- CrFe2 (space group Fmmm): PBEsol (remark: not the ground state) net magnetization 1.3 μB/atom
- wurtzite aluminum phosphide (space group P6_3mc), -3.6% biaxial strain in the (11-20) plane, other dimensions held: WC (remark: without LO-TO splitting) ω_max(Γ) 480 cm⁻¹
- argutite (germanium dioxide): GW (G0W0@LDA) computed minimum vertical band gap 3.136 eV; vs observed: band gap 4.68 eV (rutile, 10 K, optical absorption)
- Al2LuLaO6 (space group I-42m): PBEsol orientationally averaged effective hole mass (harmonic average) 1.071 mₑ
- Rb2BrI (space group P4/mmm): PET-MAD-S 1.6+D3(BJ) (machine-learned potential) G_VRH 10.59 GPa, Young's modulus (Voigt–Reuss–Hill average) 25.84 GPa, elastic stiffness constant C11 36.93 GPa, elastic stiffness constant C12 3.42 GPa, elastic stiffness constant C13 5.25 GPa, elastic stiffness constant C33 36.74 GPa
- AlSc3O6 (space group R-3): LAK computed band gap 4.8 eV
- Cu2SrO2 (space group I4_1/amd), +2% biaxial strain in the (110) plane: r2SCAN volume 15 Å^3/atom
- Fe5Ti3 (space group Im-3m): BLYP net magnetization 0.5 μB/atom